1. TiCr3 (space group Immm): SevenNet-0 (machine-learned potential) (remark: doubtful: it relaxed to a cell whose proportions differ from the given one's by over 8%; without LO-TO splitting) maximum zone-center phonon frequency (no LO-TO splitting) 292 cm^-1
2. cubic VGe (space group P2₁3), in the RuGe lattice: r2SCAN meta-GGA (remark: without LO-TO splitting) maximum zone-center phonon frequency (no LO-TO splitting) 331 cm^-1
3. trigonal Al₂Fe₇ (space group P-3m1), at 9 gigapascals: MEAM (force field) (remark: without LO-TO splitting) maximum zone-center phonon frequency (no LO-TO splitting) 378 cm^-1
4. monoclinic ordered Hf₀.₅Zr₀.₅V₅ (space group C2/m), (001) plane strained biaxially by +1.6%, remaining dimensions unchanged: MACE-MPA-0 (machine-learned potential) (remark: without LO-TO splitting) maximum zone-center phonon frequency (no LO-TO splitting) 248 cm^-1
5. Al5P2AsN2 (space group I-4m2), at 6 GPa: r2SCAN+D4 (remark: without LO-TO splitting) maximum zone-center phonon frequency (no LO-TO splitting) 662 cm^-1
6. Cu2ZnSiS4 (space group Pmn21), -0.75% biaxial strain in the (001) plane: r2SCAN meta-GGA (remark: without LO-TO splitting) maximum zone-center phonon frequency (no LO-TO splitting) 523 cm^-1
7. monoclinic CsC₂O₂ (space group C2/m): r2SCAN meta-GGA (remark: without LO-TO splitting) maximum zone-center phonon frequency (no LO-TO splitting) 1789 cm^-1
8. monoclinic ordered CsGaSe₀.₅Te₁.₅ (space group C2): SevenNet-l3i5 (machine-learned potential) (remark: without LO-TO splitting) maximum zone-center phonon frequency (no LO-TO splitting) 212 cm^-1
9. Sc4SnB2Se (space group P-6m2): MACE-MPA-0 (machine-learned potential) (remark: without LO-TO splitting) maximum zone-center phonon frequency (no LO-TO splitting) 407 cm^-1
10. MgHfPtZn (space group F-43m), +1.5% biaxial strain in the (001) plane: MACE-MPA-0 (machine-learned potential) (remark: without LO-TO splitting) maximum zone-center phonon frequency (no LO-TO splitting) 257 cm^-1
11. stannite ZnCu₂GeS₄, uniaxially strained by +2.4% along [001]: DFT-LDA (remark: without LO-TO splitting) maximum zone-center phonon frequency (no LO-TO splitting) 372 cm^-1
12. rhombohedral CsClF₆ (space group R-3m), uniaxially strained by -1% along [11-20]: r2SCAN meta-GGA (remark: without LO-TO splitting) maximum zone-center phonon frequency (no LO-TO splitting) 599 cm^-1
13. MoSi2-type AlAu₂ (space group I4/mmm), uniaxially strained by +1.6% along [110]: EAM (force field) (remark: without LO-TO splitting) maximum zone-center phonon frequency (no LO-TO splitting) 229 cm^-1
14. Sr6AsN (space group C2/m): CHGNet 0.3.0 (machine-learned potential) (remark: without LO-TO splitting) maximum zone-center phonon frequency (no LO-TO splitting) 196 cm^-1
15. alpha-cristobalite GeO₂ (space group P4₁2₁2), (110) plane strained biaxially by +3%: r2SCAN meta-GGA (remark: without LO-TO splitting) maximum zone-center phonon frequency (no LO-TO splitting) 955 cm^-1; vs measured: unstrained GeO2 (rutile-type, P42/mnm): highest zone-centre phonon 873 cm⁻¹ (300 K, micro-Raman spectroscopy)
16. Mg4AuIn (space group I422): HSE06 hybrid DFT (remark: without LO-TO splitting) maximum zone-center phonon frequency (no LO-TO splitting) 260 cm^-1
17. orthorhombic In₂Al₃As₃Bi₂ (space group Imm2): PET-OMat-S (machine-learned potential) (remark: without LO-TO splitting) maximum zone-center phonon frequency (no LO-TO splitting) 325 cm^-1
18. cubic Sn₄ZrY (space group F-43m): r2SCAN meta-GGA (remark: without LO-TO splitting) maximum zone-center phonon frequency (no LO-TO splitting) 204 cm^-1
19. Ca4N2ClI (space group P-6m2): r2SCAN meta-GGA (remark: without LO-TO splitting) maximum zone-center phonon frequency (no LO-TO splitting) 493 cm^-1
20. PbGeTe4 (space group I422), +1% biaxial strain in the (001) plane, other dimensions held: DFT (PBEsol) (remark: without LO-TO splitting) maximum zone-center phonon frequency (no LO-TO splitting) 162 cm^-1
21. NiAs-type AlAs, (0001) plane strained biaxially by +2.4%: r2SCAN meta-GGA (remark: without LO-TO splitting) maximum zone-center phonon frequency (no LO-TO splitting) 413 cm^-1; vs measured: unstrained AlAs (zinc blende, F-43m): highest zone-centre phonon 363 cm⁻¹ (Raman)
22. orthorhombic AgHg₃ (space group Cmmm): HSE06 hybrid DFT (remark: without LO-TO splitting) maximum zone-center phonon frequency (no LO-TO splitting) 120 cm^-1
23. stannite HgCu₂SiTe₄, (110) plane strained biaxially by +3%: PET-MAD-S 1.6+D3(BJ) (machine-learned potential) (remark: without LO-TO splitting) maximum zone-center phonon frequency (no LO-TO splitting) 334 cm^-1
24. trigonal YIn₂Sc₃N₆ (space group P-3m1): r2SCAN meta-GGA (remark: without LO-TO splitting) maximum zone-center phonon frequency (no LO-TO splitting) 634 cm^-1
25. triclinic Ag₂BaGeSSe₃ (space group P1), +2% strain along the [100] axis, no transverse cell relaxation: PET-OMat-S (machine-learned potential) (remark: without LO-TO splitting) maximum zone-center phonon frequency (no LO-TO splitting) 334 cm^-1
26. orthorhombic Au₂BaSi (space group Pmmn): DFT (PBEsol) (remark: without LO-TO splitting) maximum zone-center phonon frequency (no LO-TO splitting) 274 cm^-1
27. monoclinic Nb₂Sc₅O₁₂ (space group C2/m), in the La₅Nb₂O₁₂ lattice: r2SCAN meta-GGA (remark: without LO-TO splitting) maximum zone-center phonon frequency (no LO-TO splitting) 701 cm^-1
28. monoclinic ordered In₀.₅Ga₀.₅P₀.₂₅Sb₀.₇₅ (space group Cm): DFT (PBEsol) (remark: without LO-TO splitting) maximum zone-center phonon frequency (no LO-TO splitting) 328 cm^-1
29. orthorhombic C₃Si₇ (space group Imm2): PET-MAD-S 1.6 (machine-learned potential) (remark: without LO-TO splitting) maximum zone-center phonon frequency (no LO-TO splitting) 880 cm^-1
30. monoclinic WSeTe (space group C2/m), (100) plane strained biaxially by -3%, remaining dimensions unchanged: r2SCAN+D3(BJ) (remark: without LO-TO splitting) maximum zone-center phonon frequency (no LO-TO splitting) 302 cm^-1
31. Hf2NbV5S12 (space group P1), +3.6% biaxial strain in the (001) plane: r2SCAN meta-GGA (remark: without LO-TO splitting) maximum zone-center phonon frequency (no LO-TO splitting) 422 cm^-1
32. rhombohedral AuBa₂O₂Cl (space group R-3m), (11-20) plane strained biaxially by -1%: DFT (PBEsol) (remark: without LO-TO splitting) maximum zone-center phonon frequency (no LO-TO splitting) 593 cm^-1